tetragonal Ba5Sn [P4/mmm, tetragonal] was studied in r2SCAN meta-GGA, where its average volume per atom equals 57 A^3/atom. Within revTPSS, orthorhombic In2GaAlN4 [Amm2, orthorhombic] (-0.5% strain applied along the [100] axis) is found to have an average volume per atom of 13 A^3/atom. Within r2SCAN meta-GGA, rhombohedral TaNbCo3Cu [R3m, rhombohedral] (remark: doubtful: a missing or small moment may come from starting with too little spin, or none) is found to have an average volume per atom of 13 A^3/atom. oP10-FeB4 (+1% strain applied along the [010] axis) was studied in r2SCAN meta-GGA, where its average volume per atom equals 7 A^3/atom. As measured, unstrained FeB4 (Pnnm) has a volume of 7.28 Å³/atom (diffraction). Tl2AsBi [I-42d] was studied in r2SCAN meta-GGA, where its mass per unit volume equals 8.071 g cm⁻³, its average nearest-neighbor distance equals 2.795 angstrom, its length of lattice vector a equals 6.607 angstrom, its lattice parameter c equals 13.06 angstrom and its average nearest-neighbor distance at the 4-coordinate Tl site equals 2.855 angstrom. Within HSE06+D3, monoclinic HfZrSn2S8 [P2/m, monoclinic] (under +4.5% shear between [100] and [010]) is found to have an average nearest-neighbor distance of 2.514 angstrom, a d_min(S–first shell) of 2.505 angstrom and a maximum first-shell bond length around sulfur of 2.607 angstrom. tetragonal Co8Ni [I4/mmm, tetragonal] was studied in r2SCAN+rVV10, where its D(E) averaged from about 0.2 eV below to about 0.2 eV above E_F equals 0.774 states/eV per atom, its spin polarization around the Fermi energy equals -68.48 % and its highest spin magnetic moment among all atomic sites equals 1.928 μ_B. Within r2SCAN meta-GGA, tetragonal LaPt2Al2 [P4/nmm, tetragonal] is found to have an enthalpy of formation of -1.2 eV/atom.